Compound; Space group; System; Functional; Remark; Result; measured
TiNb12Al3; Pmmm; -; r²SCAN+D3(BJ); -; near-Fermi-level density of states (DOS, window half-width ≈ 0.4 eV) 1.059 states/eV per atom; -
Cu2GeO3(010); Cc; 10.6 Å film; r²SCAN+D3(BJ); -; surface energy γ 0.87 J/m²; -
GaAl6P3As4; P-1; neutral Al-site vacancy (next to 3 As and 3 P), 28-atom cell, from the pure elements; MACE-MPA-0 (machine-learned potential); -; ΔE_f 1.67 eV; -
Ti5Pt3; P-4m2; Cu substituting for Pt (12-fold site), 1 in 12; PBEsol; -; substitutional energy 2.05 eV; -
NbPt7; C2/m; neutral H interstitial, 32-atom cell; r²SCAN+SOC; -; near-Fermi-level density of states (DOS, window half-width ≈ 0.4 eV) 0.739 states/eV per atom; -
MgTiN2(11-20); R-3m; 4.5 Å film; PBEsol; -; calculated band gap E_g 0.00 eV; -
CuSn2; Fm-3m; substitutional Sb on the Sn site, 1 in 16; optB88-vdW; doubtful; near-Fermi-level density of states (DOS, window half-width ≈ 0.4 eV) 0.465 states/eV per atom; -
Pt3TeSe5; R3; -; rVV10; -; V/N 22.6 Å3/atom; -
hexagonal zirconium monoxide; -; -; r²SCAN+rVV10; -; near-Fermi-level density of states (DOS, window half-width ≈ 0.4 eV) 0.050 states/eV per atom; -
Ni6ZnSn; P-6m2; substitutional Ag on the Ni site (site 2 of 2), 1 in 18; LDA; doubtful; "spin polarization near the Fermi level -7.86 %; net μ_spin per cell 1.313 μ_B"; -
laitakarite (Bi4Se3); R-3m; substitutional Cr on the Bi site (6-fold site), 1 in 16; SCAN0; doubtful: the k-mesh, or the interpolation on it, may be too coarse; net μ_spin per cell 3.007 μ_B; -
cesium tin fluoride (CsSnF3); Pnma; neutral F-site vacancy (site 1 of 3), 40-atom cell; PBEsol; doubtful: the moment doesn't fit the electron count, so bands are partly filled on this k-mesh; "net μ_spin per cell 0.556 μ_B; largest atomic spin magnetic moment 0.026 μ_B"; -
SrCaAl4Po8; P422; -; PBEsol; -; electron effective mass m* 0.20 m_e; -
ordered In0.6Al0.4Sb(100); I-4m2; 4.5 Å film; HSE06; -; ionisation energy 5.19 eV; -
SnTiO3(010); P21/m; 3.7 Å film; HSE06; -; surface energy γ 0.30 J/m²; -
MgY2CoC; P4/mmm; -; HISS; -; B_0 99 GPa; -
MoCoNi(11-20); P3m1; 3.9 Å film; TM; -; "near-Fermi-level density of states (DOS, window half-width ≈ 0.2 eV) 1.136 states/eV per atom; spin polarization near the Fermi level -38.43 %; largest atomic spin magnetic moment 1.610 μ_B"; -
Mg4Pt5Al; P4/mmm; substitutional Ga on the Al site, 1 in 4; r2SCAN; -; "unit-cell edge length a 2.956 Å; cell length c 17.49 Å; avg. dopant–NN distance (12 neighbors) 2.729 Å; relative change in volume per atom 0.123 %"; -
MgZn5SSe5; Cm; -; WC; -; "calculated largest energy gap near the Fermi level 1.589 eV; calculated energy gap between occupied and unoccupied states 1.589 eV"; -
YZn2Ga2(100); I4/mmm; 6.1 Å film; vdW-DF3-opt2; -; E_vac − E_F 4.42 eV; -
Sn4Si4CGe7; Cm; substitutional Ga on the Sn site (site 3 of 4), 12.5% Ga; r2SCAN; -; "unit-cell edge length a 27.32 Å; unit cell dimension b 3.936 Å; cell length c 6.977 Å; mean distance between the dopant and the closest atom 2.070 Å; relative change in volume per atom -1.722 %"; -
Li2TeI6; R-3; freestanding sheet, 1 layer; PBEsol+D3(BJ); -; ionisation energy 6.46 eV; -
Y2Al3Si2(100); C2/m; 9.9 Å film; r2SCAN; -; near-Fermi-level density of states (DOS, window half-width ≈ 0.2 eV) 0.560 states/eV per atom; -
sodium nickel oxide (NaNiO2); Pmmn; (100) face, 11.2 Å film; mBEEF; -; magnetic moment 0.35 μB/atom; -
Pd4AgAu3Zn2; Amm2; -; PET-OMAD-S (machine-learned potential); -; B_0 160 GPa; -
alpha-molybdenum(VI) oxide; -; substitutional Pd on the Mo site, 12.5% Pd; optB86b-vdW; -; "net μ_spin per cell 2.002 μ_B; largest atomic spin magnetic moment 0.793 μ_B"; -
CsBi2Br7; P-1; substitutional Pb on the Bi site (site 2 of 2), 1 in 8; DD-r²SCANH; -; "calculated largest energy gap near the Fermi level 2.816 eV; calculated energy gap between occupied and unoccupied states 1.534 eV; net μ_spin per cell 1 μ_B; largest atomic spin magnetic moment 0.197 μ_B"; -
Ni2Se3(10-11); R-3c; 5.0 Å film; r2SCAN; -; calculated band gap E_g 0.00 eV; -
CdI2-type SiS2; P-3m1; -; rVV10; -; V/N 18.7 Å3/atom; SiS2 (I-42d): volume = 21.34 Å³/atom (diffraction)
Co2MgSi; Immm; -; SevenNet-l3i5 (machine-learned potential); -; B_0 166 GPa; -
Ag2GeSTe2; Cm; substitutional Hg on the Ag site, 1 in 12; HSE06; -; "calculated largest energy gap near the Fermi level 0.306 eV; calculated energy gap between occupied and unoccupied states 0.000 eV"; -
MgSb2P2O10; P1; substitutional C on the P site (site 1 of 2), 1 in 6; optB88-vdW; doubtful: it includes the strain energy of another functional's geometry; substitutional energy 4.65 eV; -